[r²SCAN] sodium niobate (Pna2₁, no. 33): net spin moment = 0.00 μB/atom
[r²SCAN] FeAl2 (Fddd): E_form = -0.21 eV per atom; vs observed: FeAl2 (P-1): formation enthalpy = -81.59 kJ/mol (298 K)
[PBEsol] Ti₄CoPd₁₁ (Amm2, no. 38): bulk modulus = 207 GPa
[r²SCAN] NaCl-type barium selenide: elastic shear modulus = 23 GPa, Young's modulus = 57 GPa
[r²SCAN] Sr₂HfZn (P4/mmm, no. 123): atomic volume = 36.1 A^3/atom
[HSE06] BaLaMnF₇ (P2₁/c, no. 14): calculated energy band gap = 6.01 eV
[r²SCAN] MgB₅₀C₂ (P4̄2m, no. 111): density = 2.51 g cm⁻³, cohesive energy = 6.21 eV per atom
[r²SCAN] SrScAlTiO6 (P21/c): calculated energy band gap = 4.63 eV
[r²SCAN] ordered Sn₀.₆Ge₀.₄ (P3̄, no. 147): atomic volume = 30.2 A^3/atom
[r²SCAN] Co₂GaB (Cmcm, no. 63): net spin moment = 0.49 μB/atom
[r2SCAN+rVV10] Mg₂Si₃Te₆S₂ (Fmm2, no. 42): E_form = -0.47 eV per atom
[r²SCAN] Ti₇CrC₈ (Fm3̄m, no. 225): maximum on-site magnetic moment = 1.69 μB, magnetization = 0.00 T, absolute spin polarisation at the Fermi level = 0.00 %, lowest energy among non-FM spin configurations, referenced to FM = -46 meV per magnetic atom
[PBEsol] Ba₄TiTa₃O₁₂ (P4/mmm, no. 123): density = 8.32 g cm⁻³, E_compound − E_competing phases = 2 meV atom⁻¹, density of states at the Fermi energy = 0.22 per eV per atom
[r²SCAN] La2NiInO6 (P21/c) (remark: the magnetic order is undecided): net spin moment = 0.10 μB/atom
[r²SCAN] BiHfTaO6 (Pna21), (210) surface: surface formation energy = 0.89 J m⁻²
[r2SCAN+rVV10] IrZn₂Sb (R3̄m, no. 166): atomic volume = 18.2 A^3/atom
[r2SCAN+U] Li₂CuFeRh₄O₉ (Cm, no. 8): elastic shear modulus = 44 GPa, Young's modulus = 120 GPa
[r²SCAN] WFe₃P₂ (Pmn2₁, no. 31): maximum on-site magnetic moment = 2.78 μB, magnetization = 0.00 T, absolute spin polarisation at the Fermi level = 0.00 %, lowest energy among non-FM spin configurations, referenced to FM = -12 meV per magnetic atom
[r2SCAN+U] Cu5MgO8 (I-4m2): atomic volume = 10.1 A^3/atom
[r2SCAN+rVV10] ScTiSbO6 (P21212): E_form = -2.88 eV per atom
[r²SCAN] PtAu₂O₅ (P2₁/m, no. 11): calculated direct band gap = 0.40 eV
[r²SCAN] CoNi (Pmma, no. 51): density = 9.19 g cm⁻³, E_compound − E_competing phases = -9 meV atom⁻¹, cohesive energy = 4.71 eV per atom, density of states at the Fermi energy = 0.55 per eV per atom
[r²SCAN] Fe3Al4Ge (P4/nmm): net spin moment = 0.00 μB/atom
[r2SCAN+rVV10] ScGaSb₂ (P2/m, no. 10): atomic volume = 26.0 A^3/atom
[HSE06] Ag6O(SeO3)2 (R-3m): net spin moment = 0.00 μB/atom
[r²SCAN] NaLi3N (Fd-3m): net spin moment = 0.00 μB/atom
[r²SCAN] SrLaTiMoO₆ (Pmmm, no. 47): density = 6.20 g cm⁻³, E_compound − E_competing phases = 59 meV atom⁻¹, cohesive energy = 6.42 eV per atom
[r²SCAN] LuOF (P21/c): net spin moment = 0.00 μB/atom
[r2SCAN+rVV10] PtVSbS₆ (P2/c, no. 13): atomic volume = 20.4 A^3/atom
[r²SCAN] ReCoCu2AuGe (C2/m): maximum on-site magnetic moment = 1.04 μB, magnetization = 0.00 T, absolute spin polarisation at the Fermi level = 0.00 %, lowest energy among non-FM spin configurations, referenced to FM = -5 meV per magnetic atom
[r²SCAN] Cr₂Mn₂Ir₃Pt (Pmm2, no. 25): bulk modulus = 208 GPa
[PBEsol] chromium disilicide (I4/mmm, no. 139): atomic volume = 11.6 A^3/atom; vs observed: CrSi2 (P6422): volume = 12.02 Å³/atom (diffraction)